Formula; Symmetry; System; Functional; Remark; Maximum zone-center phonon frequency (no LO-TO splitting) [cm^-1]; experiment
NiPtMn4; Cmmm, #65; -; GGA-PBEsol; "doubtful; without LO-TO splitting"; 302; -
ZnRu3; P-6m2, #187; +2% biaxial strain parallel to (10-10); HSE; without LO-TO splitting; 264; -
LiAg4F5; I4/m; -; GGA-PBEsol; without LO-TO splitting; 365; -
CdI2-type SiS2; P-3m1; -; MACE-MPA-0+D3(BJ) (machine-learned potential); without LO-TO splitting; 490; SiS2 (bulk chain structure of edge-sharing tetrahedra, Ibam): highest zone-centre phonon = 630 cm⁻¹ (Raman)
SnSr2Te3Se; Ama2, #40; -; GGA-PBEsol; without LO-TO splitting; 200; -
Ga2AlZn3Y6; Immm, #71; uniaxial ε_[001] = +3.6%, ε_⊥ = 0; PET-OMat-S (machine-learned potential); without LO-TO splitting; 247; -
AlAg2Sr; R-3m, #166; -; optB88-vdW; without LO-TO splitting; 238; -
ZrLi2KCsS4; P2, #3; -; GGA-PBEsol; without LO-TO splitting; 453; -